We ran OFR2 on Ge₃V₅ [I4/mcm] and found that its lattice constant a is 9.486 Å and its lattice constant c is 4.784 Å. In the lab, it shows a = 9.55, c = 4.83 Å (W5Si3 type).
When cotunnite-type PbBr2 [Pnma] is calculated with DFT (r2SCAN), the lattice constant a is 8.151 Å, the lattice constant b is 4.738 Å and the lattice constant c is 9.808 Å. Experiment gives PbBr2 (Pnma) a = 8.068, b = 4.767, c = 9.466 Å (diffraction, on the paper's own axes).
We ran DFT (PBEsol) on GaY [Cmcm] and found that its lattice constant a is 4.276 Å, its lattice constant b is 10.785 Å and its lattice constant c is 4.018 Å. Experiment gives it a = 4.302, b = 10.86, c = 4.073 Å (on the paper's own axes).
We ran SCAN on palmierite-type O₈P₂Sr₃ and found that its lattice constant a is 5.364 Å and its lattice constant c is 19.756 Å. In experiments on it, a = 5.389, c = 19.79 Å (rhombohedral, hexagonal axes).